First-principles data

HSE gives Ca3ScNSb2 (space group Immm) (-0.5% uniaxial deformation along [010]) a volume of 24 Å³/atom. LAK predicts that In2AlN3 (space group P3m1) (+1% uniaxial deformation along [0001]) has a volume of 14 Å³/atom. r²SCAN+D3(BJ) predicts that C4H11NO2 (space group P2_1/c) has a volume of 7 Å³/atom. When it is measured, the volume is 7.95 Å³/atom (200 K, diffraction). SevenNet-l3i5 (machine-learned potential) predicts that TiSeS (space group P-4m2) has a volume of 21 Å³/atom.